Simulation summary

| Formula | Space group | System | lab value | Functional | Remark | Result |
|---|---|---|---|---|---|---|
| wolframite NiWO4 | - | - | highest zone-centre phonon 887 cm⁻¹ (powder, Raman scattering) | MS2 | without LO-TO splitting | top zone-centre optical mode 865 cm^-1 |
| Co3O4 | Fd-3m | - | formation enthalpy -891 kJ/mol | r2SCANh | - | heat of formation -1.50 eV per atom |
| OsGe2 | C2/m | - | - | r2SCANh | - | unit cell dimension a 8.970 angstrom; b lattice parameter 3.094 angstrom; c-axis lattice parameter 7.697 angstrom; β angle 119.23 ° |
| rhombohedral LaAlO3 | R-3c | - | volume 10.85 Å³/atom (diffraction) | HSEsol | - | atomic volume 10.6 Å3/atom |
| α-Gd | - | - | shear modulus 21.8 GPa (α, hcp, 300 K), Young's modulus 55.8 GPa (α, close-packed hexagonal, 300 K), Poisson's ratio 0.259 (hcp, 300 K), C11 67.25 GPa (295 K, measured values compiled by Hearmon), C12 24.99 GPa (hexagonal, single crystal, 298 K), C13 21 GPa (295 K, measured values compiled by Hearmon) | rev-vdW-DF2 | - | aggregate shear modulus 23.1 GPa; E (polycrystalline average) 57.3 GPa; polycrystalline Poisson's ratio ν 0.239; C11 71.5 GPa; C12 24.6 GPa; C13 16.1 GPa |
| Fe2Ge3 | P-4c2 | - | - | PBE0 | - | spin magnetic moment μS on the iron atom 2.69 Bohr magnetons |
| half-Heusler TiPtSn | F-43m | - | - | PET-OMATPES (a learned potential that was trained on r2SCAN), at its own relaxed structure and not DFT's | - | heat of formation -0.94 eV per atom |
| YRh2 | Fd-3m | - | - | r2SCAN+rVV10 | - | energy required to separate the solid into free neutral atoms 6.09 eV per atom |
| 3C-SiC | F-43m | - | a = 4.36 Å (3C, 300 K) | vdW-DF3-opt2 | - | unit cell dimension a 4.369 angstrom |
| zinc-blende CdS | - | - | CdS (wurtzite, P63mc): bulk modulus 62 GPa (298 K) | r2SCAN, Reuss's bound at 300 K | - | compression modulus 59 GPa |
| DyVO4 | I41/amd | - | bulk modulus 140 GPa (from the elastic constants) | vdW-DF-cx | - | compression modulus 141 GPa |
| bcc Ba | - | - | shear modulus 5 GPa, Young's modulus 13 GPa (bcc), Poisson's ratio 0.28 (bcc, polycrystal, derived from measured elastic moduli), C11 12.6 GPa (single crystal), C12 8 GPa (single crystal) | HSE06+D3 | - | aggregate shear modulus 6.30 GPa; E (polycrystalline average) 15.2 GPa; polycrystalline Poisson's ratio ν 0.210; C11 12.3 GPa; C12 7.0 GPa; C13 7.0 GPa |
| CaCl2-type CaBr2 | Pnnm | - | formation enthalpy -682.8 kJ/mol | PET-MAD (a learned potential that was trained on r2SCAN), at its own relaxed structure and not DFT's | - | heat of formation -2.30 eV per atom |
| orthorhombic PbHfO3 | Pbam | - | band gap 3.4 eV (perovskite, optical measurement) | r2SCAN+D3 | - | calculated smallest direct gap 3.20 eV |
| chalcopyrite AgAlTe2 | - | on the r2SCAN+rVV10 structure | band gap 2.35 eV | QSGW | - | calculated band gap 2.71 eV |
| LiYF4 | I41/a | - | highest zone-centre phonon 447 cm⁻¹ (Raman) | revPBE+D3 | without LO-TO splitting | top zone-centre optical mode 452 cm^-1 |
| Na2SrGeS4 | R3c | - | a = 23.543, c = 6.946 Å (296 K, diffraction) | revPBE | - | unit cell dimension a 24.293 angstrom; c-axis lattice parameter 7.103 angstrom |
| rock-salt SrO | Fm-3m | - | a = 5.16 Å (powder, X-ray diffraction) | PBE0 | - | unit cell dimension a 5.153 angstrom |
| marcasite CrSb2 | - | - | - | DFT (r2SCAN) | - | heat of formation -0.08 eV per atom |
| cementite (Fe3C) | Pnma | - | formation enthalpy 21 kJ/mol (cementite) | DFT-PBE | - | heat of formation 0.05 eV per atom |
| defect chalcopyrite HgGa2Se4 | - | on the r2SCAN+rVV10 structure | smallest direct gap 1.95 eV (thiogallate, 300 K, optical) | r2SCAN0 | - | calculated smallest direct gap 2.75 eV |
| Ba2YCu4O8 (Y124) | - | - | - | HSEsol | - | aggregate shear modulus 43.2 GPa; E (polycrystalline average) 116 GPa; polycrystalline Poisson's ratio ν 0.344; C11 304 GPa; C12 76.3 GPa; C13 113 GPa |
| NdScO3 | Pnma | - | NdScO3 (Pnma): refractive index 2.15 (film, ellipsometry at 400 nm) | DFT-PBEsol | of the electrons alone, at long wavelengths | refr. index 2.23; birefringence 0.0615 |
| NiTa2O6 | P42/mnm | - | - | revPBE+D3 | D3 may have made this false | electronic dielectric constant 6.52 |